Compound; Symmetry; measured; Functional; Result
monoclinic Ba₂MnBr₆; P2₁/c; -; r²SCAN+U+rVV10; "maximum spin moment within an atomic sphere 4.53 μ_B; mean spin-splitting energy over the uppermost 1 eV of the occupied bands 0.010 eV; splitting between spin-up and spin-down bands averaged over the bottom 1 eV of empty states 0.011 eV; ΔE (lowest non-altermagnetic order minus lowest altermagnetic order) 0.3 meV per magnetic atom"
cubic SrCoZn₃; Pm-3m; -; r²SCAN; maximum spin moment within an atomic sphere 1.07 μ_B
orthorhombic Cr₂IrB₂; Pnnm; -; r²SCAN; "maximum spin moment within an atomic sphere 2.40 μ_B; ΔE (lowest non-altermagnetic order minus lowest altermagnetic order) -37 meV per magnetic atom"
cubic K₂MnF₆; -; -; r²SCAN+U; maximum spin moment within an atomic sphere 2.50 μ_B
triclinic MnRu₂Rh₉; P-1; -; r²SCAN; maximum spin moment within an atomic sphere 3.60 μ_B
monoclinic Hf₄Co₂In₄Sn; P2/m; -; r²SCAN; maximum spin moment within an atomic sphere 1.05 μ_B
tetragonal CoNb₂O₆; P4₂/mnm; -; r²SCAN+U; "maximum spin moment within an atomic sphere 2.62 μ_B; ΔE (lowest non-altermagnetic order minus lowest altermagnetic order) -3.6 meV per magnetic atom"
CuMnOSe; P4/nmm; -; r²SCAN; maximum spin moment within an atomic sphere 4.39 μ_B
trigonal Ni₂Rh₇; P-31m; -; r²SCAN; maximum spin moment within an atomic sphere 1.01 μ_B
trigonal TiCr₃Ga₂C₂; P3m1; -; r²SCAN; maximum spin moment within an atomic sphere 1.98 μ_B
tetragonal WCo₃; I4/mmm; -; r²SCAN; maximum spin moment within an atomic sphere 1.30 μ_B
tetragonal CaFe₂Al₂B; P4/mmm; -; r²SCAN; "maximum spin moment within an atomic sphere 1.84 μ_B; ΔE (lowest non-altermagnetic order minus lowest altermagnetic order) -137 meV per magnetic atom"
tetragonal Hf₅Fe₄Pt; P4/mmm; -; r²SCAN; maximum spin moment within an atomic sphere 1.36 μ_B
Ni6AlSn; P4/mmm; -; r²SCAN; maximum spin moment within an atomic sphere 0.51 μ_B
tetragonal W₂CrMn₅B₂; P4/mbm; -; r²SCAN; "maximum spin moment within an atomic sphere 2.41 μ_B; mean spin-splitting energy over the uppermost 1 eV of the occupied bands 0.027 eV; splitting between spin-up and spin-down bands averaged over the bottom 1 eV of empty states 0.024 eV"
orthorhombic BaFe₂O₄; Cmc2₁; ordered moment = 3.74 μB (gamma, stuffed tridymite, orthorhombic Cmc2_1, for Fe, 300 K, neutron powder diffraction); r²SCAN+U; "maximum spin moment within an atomic sphere 3.67 μ_B; ΔE (lowest non-altermagnetic order minus lowest altermagnetic order) -33 meV per magnetic atom"